{"formula": "LaScS3", "sg": "#62", "case": "ε_biax = -2.25% in the (010) plane", "xc": "DFT-PBEsol", "longest distance from La to its first shell of neighbours [Å]": 3.323, "strain normal to the (010) plane [%]": 1.909}
{"formula": "W2GeSi3", "sg": "#38", "case": "+1.6% (001) biaxial strain, out-of-plane dimension fixed", "xc": "DFT-PBEsol", "computed band gap [eV]": 0.0}
{"formula": "SnBiSbTe4", "sg": "#119", "xc": "DFT-PBEsol", "volume [Å³ per atom]": 33}
{"formula": "SnMoO5", "sg": "Pm", "xc": "DFT-PBE", "formation energy [eV per atom]": -1.5}
{"formula": "LiSbSe2", "sg": "Cm", "case": "+3% biaxial strain in the (001) plane", "xc": "DFT (LDA)", "longest distance from Sb to its first shell of neighbours [Å]": 3.104, "strain normal to the (001) plane [%]": -1.540}
{"formula": "IrMoO5", "sg": "Pmma", "case": "+3.6% shear strain between [001] and [010]", "xc": "DFT-r2SCAN", "density of states within about 0.4 eV of the Fermi level [states/eV per atom]": 0.344, "energy relative to the unstrained cell [meV/atom]": 3.041, "shear stress [GPa]": 2.416}
{"formula": "Co3PtSi4", "sg": "#146", "xc": "DFT-PBE", "formation energy [eV per atom]": -0.4}
{"formula": "w-BN", "case": "ε_biax = -2.25% in the (0001) plane", "xc": "GW (G0W0 from PBEsol)", "computed smallest direct gap [eV]": 10.04, "experimental value": "BN (hexagonal layered, P63/mmc): smallest direct gap = 6.36 eV (film, 300 K, photocurrent excitation spectroscopy)"}
{"formula": "NaMo2O4", "sg": "#227", "xc": "DFT-PBEsol", "remark": "not the ground state", "density of states within about 0.4 eV of the Fermi level [states/eV per atom]": 0.633, "spin polarisation near the Fermi level [%]": 51.48}
{"formula": "La2ScAlO6", "sg": "#12", "case": "ε_biax = +1.5% in the (100) plane", "xc": "DFT-r2SCAN", "hole mass (harmonic mean over directions) [m_e]": 1.519, "energy relative to the unstrained cell [meV/atom]": 5.735, "mean in-plane stress, positive in tension [GPa]": 5.234}
{"formula": "Sn4S5Se3", "sg": "#160", "xc": "MACE-MPA-0 (machine-learned potential)", "formation energy [eV per atom]": -0.4}
{"formula": "GdYPt2Pb2", "sg": "#160", "xc": "WC", "density of states within about 0.2 eV of the Fermi level [states/eV per atom]": 1.096, "spin polarisation near the Fermi level [%]": -10.39, "largest spin moment on one atom [μB]": 7.017}
{"formula": "In2GaAlO6", "sg": "#187", "case": "ε_biax = -1% in the (11-20) plane", "xc": "DFT (LDA)", "energy relative to the unstrained cell [meV/atom]": 2.048, "mean in-plane stress, positive in tension [GPa]": -2.945}
{"formula": "In2GaTe4", "sg": "#156", "xc": "PBE+D3(BJ)", "volume [Å³ per atom]": 33}
{"formula": "CaPbZr2O6", "sg": "Pmm2", "xc": "DFT-PBE", "formation energy [eV per atom]": -2.9}
{"formula": "Ca2MgNiO6", "sg": "#123", "xc": "BLYP", "density of states within about 0.2 eV of the Fermi level [states/eV per atom]": 0.790, "spin polarisation near the Fermi level [%]": -32.53}
{"formula": "21R-SiC", "sg": "R3m", "case": "+4.5% uniaxial strain along [0001], other dimensions held", "xc": "DFT-PBEsol", "hole mass (harmonic mean over directions) [m_e]": 0.670, "energy relative to the unstrained cell [meV/atom]": 33.15, "uniaxial stress, positive in tension [GPa]": 22.00, "experimental value": "unstrained SiC (4H, P63mc): hole mass = 1 m_e (300 K)"}
{"formula": "TaMo", "sg": "#65", "case": "shear strain of +2.4% between the [100] and [010] directions", "xc": "DFT-PBE", "density of states within about 0.2 eV of the Fermi level [states/eV per atom]": 0.721, "mean Fermi velocity [10⁵ m/s]": 6.493, "energy relative to the unstrained cell [meV/atom]": 1.456, "shear stress [GPa]": 1.193}
{"formula": "8H-ZnS", "case": "uniaxially strained by +4.5% along [0001]", "xc": "Stillinger-Weber (force field)", "volume [Å³ per atom]": 20, "experimental value": "unstrained ZnS (8-layer polytype, P63mc): volume = 19.71 Å³/atom (diffraction)"}
{"formula": "Sr2TiRuO6", "sg": "#123", "xc": "DFT-r2SCAN", "lattice constant a [Å]": 5.577, "lattice constant c [Å]": 3.861, "density [g/cm³]": 5.811, "mean distance to the nearest neighbour [Å]": 2.104}
{"formula": "HgCd3S3Te", "sg": "#8", "xc": "DFT-r2SCAN", "electron effective mass [electron masses]": 0.10}
{"formula": "ZnV2O6", "sg": "#5", "case": "P = 20 GPa", "xc": "DFT-PBEsol", "density [g/cm³]": 5.101, "mean distance to the nearest neighbour [Å]": 1.719, "shortest distance from Zn to its first shell of neighbours [Å]": 1.872, "longest distance from Zn to its first shell of neighbours [Å]": 2.131, "change in volume [%]": -27.99, "experimental value": "ZnV2O6 (C2) at ambient pressure: density = 4350 kg/m³"}
{"formula": "antifluorite Li2Se", "xc": "HSE06@PBE", "computed smallest direct gap [eV]": 4.415}
{"formula": "TiTa2W2Cr", "sg": "#12", "case": "uniaxially strained by +2.4% along [100]", "xc": "SevenNet-l3i5 (machine-learned potential)", "volume [Å³ per atom]": 16}